Tb3Ni13B2 (P6/mmm): theory against experiment

### Lattice constant a
| source | value | notes |
|---|---|---|
| PBE | 4.942 Å | calculated |
| lab | 4.939 Å | 298 K |

### Volume
| source | value | notes |
|---|---|---|
| r2SCAN | 12.52 Å³/atom | calculated |
| r²SCAN+rVV10 | 12.38 Å³/atom | calculated |
| PBE | 12.79 Å³/atom | calculated |
| lab | 12.86 Å³/atom | diffraction |

### Lattice constant c
| source | value | notes |
|---|---|---|
| PBE | 10.89 Å | calculated |
| lab | 10.893 Å | 298 K |
| lab | 10.887 Å | diffraction |
| lab | 10.911 Å | 298 K |